Experiment gives FePO4 (Cmcm) a = 5.231, b = 7.774, c = 6.333 Å (neutron powder diffraction, on the paper's own axes) and a density of 3.86 g/cm³ (ε, average of three determinations, metastable high-pressure phase, crystal structure). When FePO<sub>4</sub>-II is calculated with GGA-PBE, the a-axis lattice constant is 5.307 Å, the unit-cell parameter b is 7.921 Å, the length of lattice vector c is 6.452 Å, the D<sub>calc</sub> is 3.694 g cm⁻³ and the mean nearest-neighbour distance is 1.610 Å.